DFT results

HSE run on CuSn2 (I4/mcm) finished: volume = 21.1 Å³ per atom
DFT-LDA run on AgI6InNaY (R3) finished: hole effective mass (harmonic mean over directions) = 1.404 m0, excess enthalpy over a mechanical mixture of R3 Na2YInI6 and R3 Ag2YInI6 = 5.244 meV atom⁻¹
DFT-LDA run on TiInSeS (R3m) (remark: doubtful: it includes the strain energy of another functional's geometry) finished: enthalpy of formation = -1.01 eV atom⁻¹
HSE run on AsSn2Te (R-3m) finished: DOS within ~0.2 eV of E_F = 0.481 states/eV per atom
GGA-PBEsol run on GeSi2 (I41/amd), -1% [100] uniaxial strain finished: volume = 20.7 Å³ per atom
r²SCAN run on WMoRu3Rh3 (Amm2) finished: volume = 14.0 Å³ per atom
HSE run on HgZn3TeSe3 (Pm) (remark: without LO-TO splitting) finished: highest phonon wavenumber at q = 0 (without LO–TO splitting) = 213 cm-1
HISS run on strontium scandium hafnium oxide SrSc2HfO6 (R3) (remark: without LO-TO splitting) finished: highest phonon wavenumber at q = 0 (without LO–TO splitting) = 703 cm-1
HSE run on NbIrCo intermetallic (P63/mmc), at p = 4 GPa finished: calculated band gap E_g = 0.00 eV
SCAN+rVV10 run on Mg2SnGeAs4 (I-4) finished: volume = 25.9 Å³ per atom
GGA-PBEsol run on SrPdAu4 intermetallic (F-43m) finished: DOS within ~0.2 eV of E_F = 0.201 states/eV per atom, Voigt–Reuss–Hill shear modulus = 36.08 GPa, E_Hill = 98.30 GPa, elastic modulus C11 = 159.5 GPa, elastic modulus C12 = 98.76 GPa, elastic modulus C44 = 40.46 GPa
r²SCAN run on Au3ZnGa2 intermetallic (P4/mmm) finished: volume = 16.8 Å³ per atom
GGA-PBEsol run on Al2As3Ga2P (Cmm2) finished: enthalpy of formation = -0.39 eV atom⁻¹
HSE run on titanium zirconium nitride TiZr2N (Immm) finished: volume = 16.7 Å³ per atom
GGA-PBEsol run on aluminum zinc tin nitride Al2ZnSnN4 (Pm) finished: transverse sound velocity v_t of the polycrystalline aggregate = 4.099 km/s, θ_D from elastic constants = 595.9 K
DFT-LDA run on CaCdCl2H2O2 (P3m1) (remark: doubtful: it includes the strain energy of another functional's geometry) finished: enthalpy of formation = -1.86 eV atom⁻¹
GGA-PBEsol run on TiPtCu (P-6m2) (remark: without LO-TO splitting) finished: highest phonon wavenumber at q = 0 (without LO–TO splitting) = 246 cm-1
rVV10 run on potassium thorium bromide K2ThBr6 (P-31m), +1% [11-20] uniaxial strain finished: volume = 39.0 Å³ per atom
AM05 run on GeLi2N2 (I4/mmm) (remark: without LO-TO splitting) finished: highest phonon wavenumber at q = 0 (without LO–TO splitting) = 924 cm-1
GGA-PBEsol run on rubidium gold iodide Rb3AuI2 (Immm) finished: enthalpy of formation = -1.11 eV atom⁻¹
vdW-DF-cx run on tungsten aluminum oxide WAlO4 (Cmmm) finished: enthalpy of formation = -2.62 eV atom⁻¹
TM run on BCRb (P63/mmc) finished: power reflection coefficient at 589 nm = 24.97 %, index of refraction at 589 nm = 2.195, extinction coefficient at 589 nm = 1.222, index of refraction at 193 nm = 1.934, extinction coefficient at 193 nm = 0.821
HSE12 run on vanadium tantalum titanium carbide V3Ta2TiC6 (P4mm) finished: calculated band gap E_g = 0.00 eV
DFT-LDA run on SrCu2 (Fd-3m) finished: enthalpy of formation = 0.10 eV atom⁻¹
SOGGA11 run on CoPt2 intermetallic (C2/m) finished: net magnetic moment μ = 0.86 μB per atom
MS1 run on tantalum tungsten molybdenum arsenide Ta2WMoAs4 (Amm2) (remark: doubtful: it includes the strain energy of another functional's geometry) finished: enthalpy of formation = -0.30 eV atom⁻¹
DFT-LDA run on ruthenium platinum oxide RuPtO4 (Cmmm) finished: DOS within ~0.2 eV of E_F = 0.636 states/eV per atom
WC run on alpha-SnS (Pnma), at 4.5 GPa finished: calculated band gap E_g = 0.48 eV; vs expt.: SnS (Pnma) at ambient pressure: band gap = 1.01 eV (powder, diffuse reflectance spectroscopy)
r2SCAN-L run on SrCuIn2Sn (I4mm), on the lattice of SrAgIn2Sn finished: DOS within ~0.2 eV of E_F = 0.224 states/eV per atom
GGA-PBEsol run on LaAu4In2 intermetallic (I4/mmm) finished: DOS within ~0.2 eV of E_F = 0.319 states/eV per atom, Voigt–Reuss–Hill shear modulus = 32.47 GPa, E_Hill = 88.66 GPa, elastic modulus C11 = 185.0 GPa, elastic modulus C12 = 83.27 GPa, elastic modulus C13 = 70.99 GPa
GW (G0W0 from HSE06) run on lanthanum tungsten nitride La2WN4 (Fddd) finished: calculated band gap E_g = 2.51 eV
GGA-PBEsol run on lutetium zirconium palladium antimonide LuZrPd2Sb2 (P-3m1) finished: crystallographic density D_x = 10.07 g/cm3, nearest-neighbor distance averaged over all atoms = 2.794 angstrom, lattice parameter a = 4.596 angstrom, unit-cell edge length c = 6.509 angstrom, Lu-site bond length averaged over the 14 nearest neighbours = 3.215 angstrom